Formula, Symmetry, Case, measured, Theory, Result
perovskite MnRbF3, Pm-3m, -, -, DFT (PBE), net magnetic moment μ 0.00 μB per atom
chalcopyrite AlGaAs2, -, -, -, HSE06 hybrid DFT, calculated lowest direct bandgap 2.09 eV; density ρ 4.46 g/cm^3; decomposition energy (negative if stable) 3 meV per atom
Ba2CuMoO6, I4/mmm, -, -, HSE06 hybrid DFT, atomic volume 13.3 Å^3/atom
GdO2H2Cl, P2_1/m, -, -, r2SCAN+rVV10, net magnetic moment μ 0.00 μB per atom
PdCd, P4/mmm, -, volume 16.64 Å³/atom (diffraction), r2SCAN meta-GGA, atomic volume 16.9 Å^3/atom
HgPt2Pd, R-3m, nonmagnetic calculation, -, r2SCAN meta-GGA, ΔH_f 0.04 eV per atom
MoPdAgCl6, P312, -, -, r2SCAN+U+rVV10, largest local moment 2.15 μ_B; J_s 0.00 T; E(lowest non-FM order) − E(FM) -44 meV per magnetic atom
Fe2Ce5B6, R-3m, -, -, r2SCAN meta-GGA, atomic volume 15.6 Å^3/atom